DFT results

Formula; Symmetry; Case; Method; Remark; Highest phonon wavenumber at q = 0 (without LO–TO splitting) [cm^-1]; observed
Se; P3₁21; -; PBE+D3(BJ); without LO-TO splitting; 203; highest zone-centre phonon = 237 cm⁻¹ (trigonal, A1 Raman)
Nb₂CaO₆; Fm-3m; -; SevenNet-0 (machine-learned potential); without LO-TO splitting; 910; Nb2CaO6 (Pbcn): highest zone-centre phonon = 904 cm⁻¹ (powder, FT-Raman at room temperature)
Lu2ScAlO6; P4/mmm; -; MACE-MPA-0 (machine-learned potential); without LO-TO splitting; 857; -
Ba2Bi2Te5; P-3m1; on the lattice of Pb2Bi2Te5; rVV10; without LO-TO splitting; 125; -
rhombohedral Sb; R-3m; -; GGA-PBE; without LO-TO splitting; 146; highest zone-centre phonon = 150 cm⁻¹ (at room temperature, by Raman spectroscopy, on crystalline antimony of 99.999% purity)
MgZnTe2; R3m; -; PET-MAD-S 1.6 (machine-learned potential); without LO-TO splitting; 272; -
Al₂Au₂Th; P4/nmm; +1.5% biaxial strain in the (110) plane, other dimensions held; PET-OMat-S (machine-learned potential); without LO-TO splitting; 313; -
VSr₂ScO₆; P4/mmm; -; PET-OMat-S (machine-learned potential); without LO-TO splitting; 733; -
Heusler TaRu2Al; Fm-3m; at 5 GPa; PET-OMat-S (machine-learned potential); without LO-TO splitting; 307; -
Sn3Ge5; P3m1; at 1 GPa; GGA-PBE; without LO-TO splitting; 265; -
VNbTiN₃; Imm2; -; PET-OMat-S (machine-learned potential); without LO-TO splitting; 579; -
InSe; -; freestanding sheet; GGA-PBE; without LO-TO splitting; 216; -